## Cu1 Ru1 Ti2 [P2_1/m, no. 11]
rev-vdW-DF2 results
remark: doubtful: it includes the strain energy of another functional's geometry
E_f: -0.2 eV per atom

## hexagonal Li3P [P63/mmc], +3% biaxial strain in the (0001) plane, other dimensions held
PBEsol results
strain energy: 9.251 meV/atom
⟨σ∥⟩ (tension positive): 3.187 GPa

## TaW2N3 [Cm]
MACE-MPA-0 (machine-learned potential) results
K0: 405 GPa

## Al3 Ga1 N4 [P-43m, no. 215]
PBE+D3(BJ) results
remark: doubtful: the result may have an error that comes from the set-up or the analysis
electron band mass: 0.35 m₀

## MgZn2S3 [P3m1], +3% biaxial strain in the (0001) plane, other dimensions held
PBE0 results
theoretical energy band gap: 4.1 eV

## Al1 B1 N2 [Pmma, no. 51], at a pressure of 1.5 GPa
rev-vdW-DF2 results
electron band mass: 0.50 m₀

## As1 Bi1 K4 Zn1 [R3m, no. 160]
PET-OMAD-S (machine-learned potential) results
K0: 13 GPa

## Ba2 O6 Sn1 Ti1 [P4/mmm, no. 123], +1.2% uniaxial strain parallel to [001]
PBE results
volume: 14 Å3/atom

## In2GaAsSb2 [Imm2], +3.6% biaxial strain in the (010) plane
PET-OMat-S (machine-learned potential) results
minimum optical phonon frequency ω_min at the Γ point (imaginary modes negative): 44.86 cm⁻¹

## Ag1 K5 S3 [P-62m, no. 189], +1.5% (0001) biaxial strain
PBE+D4 results
remark: doubtful
hole conductivity effective mass (directional harmonic mean): 4.692 m₀

## B1 strontium telluride
GW (G0W0@PBE) results
theoretical energy band gap: 2.9 eV
experiment: smallest direct gap 3.6 eV (optical spectroscopy)

## rock-salt YSb [Fm-3m]
PBEsol results
volume: 29 Å3/atom
experiment: volume 29.28 Å³/atom (diffraction)